DFT results

tetragonal Fe<sub>4</sub>BeSbAs in P4/mbm by r2SCAN => maximum on-site magnetic moment 2.63 μB, μ<sub>0M</sub> 1.21 T, magnitude of the spin polarization at the Fermi level 41 %, min(E<sub>non</sub>-FM) − E<sub>FM</sub> 13 meV per magnetic atom
cubic MnNi<sub>2</sub>Ag<sub>3</sub> in Fd-3m by r2SCAN => maximum on-site magnetic moment 3.54 μB, μ<sub>0M</sub> 0.58 T, magnitude of the spin polarization at the Fermi level 8 %, min(E<sub>non</sub>-FM) − E<sub>FM</sub> 37 meV per magnetic atom
hexagonal MnPdGe in P-62m by r2SCAN => maximum on-site magnetic moment 3.85 μB, μ<sub>0M</sub> 0.95 T, magnitude of the spin polarization at the Fermi level 26 %, min(E<sub>non</sub>-FM) − E<sub>FM</sub> 77 meV per magnetic atom [expt.: saturation moment per atom 1.167 μB (powder, 6 K, saturation magnetization)]
rhombohedral AlCrO<sub>3</sub> in R3c by r2SCAN => maximum on-site magnetic moment 2.45 μB, μ<sub>0M</sub> 0.77 T, min(E<sub>non</sub>-FM) − E<sub>FM</sub> 8 meV per magnetic atom
cubic Ba<sub>4</sub>Fe<sub>6</sub>O<sub>12</sub>Se in I-43m by r²SCAN+U+rVV10 => maximum on-site magnetic moment 3.67 μB, μ<sub>0M</sub> 0.00 T, min(E<sub>non</sub>-FM) − E<sub>FM</sub> -338 meV per magnetic atom
tetragonal CsY<sub>10</sub>O<sub>10</sub> in I4/mmm by r²SCAN+rVV10 (remark: the magnetic order is undecided) => maximum on-site magnetic moment 0.17 μB, μ<sub>0M</sub> 0.02 T, magnitude of the spin polarization at the Fermi level 5 %
TaCoNi2 in Pmmn by r2SCAN => maximum on-site magnetic moment 1.39 μB, μ<sub>0M</sub> 0.00 T, magnitude of the spin polarization at the Fermi level 0.00 %, min(E<sub>non</sub>-FM) − E<sub>FM</sub> -84 meV per magnetic atom
tetragonal K<sub>5</sub>As<sub>4</sub> in I4<sub>1</sub>/a by r²SCAN+rVV10 (remark: the magnetic order is undecided) => maximum on-site magnetic moment 0.06 μB, μ<sub>0M</sub> 0.04 T
triclinic EuZr<sub>6</sub>WO<sub>16</sub> in P1 by PBE0 (remark: the magnetic order is undecided) => maximum on-site magnetic moment 5.87 μB, μ<sub>0M</sub> 0.28 T, min(E<sub>non</sub>-FM) − E<sub>FM</sub> 0.0 meV per magnetic atom
Ni4Ta2O9 in P-3c1 by r²SCAN+U => maximum on-site magnetic moment 1.70 μB, μ<sub>0M</sub> 0.00 T, min(E<sub>non</sub>-FM) − E<sub>FM</sub> -7 meV per magnetic atom
triclinic GdIn<sub>11</sub>Ge<sub>6</sub>Te<sub>35</sub>Se in P1 by r²SCAN+rVV10 (remark: the magnetic order is undecided) => maximum on-site magnetic moment 6.98 μB, μ<sub>0M</sub> 0.04 T, min(E<sub>non</sub>-FM) − E<sub>FM</sub> 0.0 meV per magnetic atom
orthorhombic Ga<sub>4</sub>TiIr<sub>5</sub>O<sub>20</sub> in Cmmm by r2SCAN => maximum on-site magnetic moment 0.68 μB, μ<sub>0M</sub> 0.03 T, magnitude of the spin polarization at the Fermi level 2 %
orthorhombic Cu<sub>2</sub>Mn<sub>2</sub>Mo<sub>3</sub>O<sub>12</sub> in P2<sub>1</sub>2<sub>1</sub>2<sub>1</sub> by r²SCAN+U => maximum on-site magnetic moment 4.20 μB, μ<sub>0M</sub> 0.00 T, min(E<sub>non</sub>-FM) − E<sub>FM</sub> -37.1 meV per magnetic atom
triclinic ZnPd<sub>7</sub>BrF<sub>15</sub> in P1 by r²SCAN0 (remark: the magnetic order is undecided) => maximum on-site magnetic moment 1.51 μB, μ<sub>0M</sub> 0.08 T, min(E<sub>non</sub>-FM) − E<sub>FM</sub> -27.2 meV per magnetic atom
monoclinic CuMgSi<sub>2</sub>O<sub>6</sub> in P2<sub>1</sub>/c by r2SCAN => maximum on-site magnetic moment 0.69 μB, μ<sub>0M</sub> 0.00 T, min(E<sub>non</sub>-FM) − E<sub>FM</sub> -1 meV per magnetic atom
tetragonal BaTi<sub>30</sub>Tc<sub>28</sub> in P4/mmm by r2SCAN => maximum on-site magnetic moment 0.11 μB, μ<sub>0M</sub> 0.01 T, magnitude of the spin polarization at the Fermi level 2 %, min(E<sub>non</sub>-FM) − E<sub>FM</sub> 7 meV per magnetic atom
Ba2SrNiNb2O9 in P-3m1 by r2SCAN => maximum on-site magnetic moment 1.67 μB, μ<sub>0M</sub> 0.00 T, min(E<sub>non</sub>-FM) − E<sub>FM</sub> -3 meV per magnetic atom
triclinic Gd<sub>12</sub>Mg<sub>3</sub>Al<sub>10</sub>Si<sub>6</sub>O<sub>48</sub> in P1 by r2SCAN (remark: the magnetic order is undecided) => maximum on-site magnetic moment 6.88 μB, μ<sub>0M</sub> 0.00 T, min(E<sub>non</sub>-FM) − E<sub>FM</sub> -1 meV per magnetic atom
MoGa31Sn8Sb16Te8 in Cm by r²SCAN+rVV10 (remark: the magnetic order is undecided) => maximum on-site magnetic moment 2.07 μB, μ<sub>0M</sub> 0.02 T, min(E<sub>non</sub>-FM) − E<sub>FM</sub> 0.0 meV per magnetic atom
rocksalt manganese mononitride in Fm-3m by r2SCAN => maximum on-site magnetic moment 3.30 μB, μ<sub>0M</sub> 0.00 T, magnitude of the spin polarization at the Fermi level 0.00 %, min(E<sub>non</sub>-FM) − E<sub>FM</sub> -121 meV per magnetic atom [expt.: MnN (θ, tetragonally distorted rocksalt, I4/mmm): ordered moment 3.3 μB (for Mn, 298 K, neutron powder diffraction)]
CoPdPt2 in R3m by r2SCAN => maximum on-site magnetic moment 2.24 μB, μ<sub>0M</sub> 0.61 T, magnitude of the spin polarization at the Fermi level 49 %, min(E<sub>non</sub>-FM) − E<sub>FM</sub> 6 meV per magnetic atom
EuPd3O4 in Pm-3n by r2SCAN (remark: the magnetic order is undecided) => maximum on-site magnetic moment 6.38 μB, μ<sub>0M</sub> 0.76 T, magnitude of the spin polarization at the Fermi level 62 %, min(E<sub>non</sub>-FM) − E<sub>FM</sub> 5 meV per magnetic atom
monoclinic Ba<sub>4</sub>IrO<sub>7</sub> in C2 by r2SCAN => maximum on-site magnetic moment 1.14 μB, μ<sub>0M</sub> 0.00 T, min(E<sub>non</sub>-FM) − E<sub>FM</sub> -10 meV per magnetic atom
tetragonal Mg<sub>2</sub>Cr<sub>8</sub>Pd<sub>9</sub>Pt<sub>4</sub>Ag in P4/mmm by r2SCAN => maximum on-site magnetic moment 3.20 μB, μ<sub>0M</sub> 0.00 T, magnitude of the spin polarization at the Fermi level 0.00 %, min(E<sub>non</sub>-FM) − E<sub>FM</sub> -331 meV per magnetic atom
hexagonal Ti<sub>2</sub>VN<sub>3</sub> in P6<sub>3</sub>/mmc by r2SCAN (remark: the magnetic order is undecided) => maximum on-site magnetic moment 0.51 μB, μ<sub>0M</sub> 0.00 T, magnitude of the spin polarization at the Fermi level 0.00 %, min(E<sub>non</sub>-FM) − E<sub>FM</sub> -2 meV per magnetic atom
cubic Mn<sub>3</sub>TiN<sub>4</sub> in Pm-3m by r2SCAN (remark: the magnetic order is undecided) => maximum on-site magnetic moment 3.36 μB, μ<sub>0M</sub> 0.55 T, magnitude of the spin polarization at the Fermi level 2 %
cubic TiCoZn<sub>2</sub> in F-43m by r2SCAN => maximum on-site magnetic moment 1.54 μB, μ<sub>0M</sub> 0.00 T, magnitude of the spin polarization at the Fermi level 0.00 %, min(E<sub>non</sub>-FM) − E<sub>FM</sub> -34.7 meV per magnetic atom
tetragonal VCo<sub>2</sub>Bi in I4/mmm by r2SCAN => maximum on-site magnetic moment 1.46 μB, μ<sub>0M</sub> 0.00 T, magnitude of the spin polarization at the Fermi level 0.00 %, min(E<sub>non</sub>-FM) − E<sub>FM</sub> -42 meV per magnetic atom
hexagonal Rb<sub>3</sub>GdLu<sub>2</sub>O<sub>6</sub> in P6<sub>3</sub>/mcm by r2SCAN (remark: the magnetic order is undecided) => maximum on-site magnetic moment 6.86 μB, μ<sub>0M</sub> 0.41 T, min(E<sub>non</sub>-FM) − E<sub>FM</sub> 0.0 meV per magnetic atom
orthorhombic Ba<sub>2</sub>Ti<sub>3</sub>TaAs<sub>4</sub>O<sub>2</sub> in Cmmm by r2SCAN => maximum on-site magnetic moment 0.51 μB, μ<sub>0M</sub> 0.00 T, magnitude of the spin polarization at the Fermi level 0.00 %, min(E<sub>non</sub>-FM) − E<sub>FM</sub> -33 meV per magnetic atom
tetragonal BaTa<sub>16</sub>Ru<sub>9</sub> in P4/nmm by r2SCAN (remark: the magnetic order is undecided) => maximum on-site magnetic moment 0.23 μB, μ<sub>0M</sub> 0.02 T, magnitude of the spin polarization at the Fermi level 31 %, min(E<sub>non</sub>-FM) − E<sub>FM</sub> -3 meV per magnetic atom
orthorhombic PdTa<sub>12</sub>Mo<sub>11</sub>O<sub>48</sub> in Fmm2 by r²SCAN+U (remark: the magnetic order is undecided) => maximum on-site magnetic moment 1.75 μB, μ<sub>0M</sub> 0.03 T, min(E<sub>non</sub>-FM) − E<sub>FM</sub> -53.3 meV per magnetic atom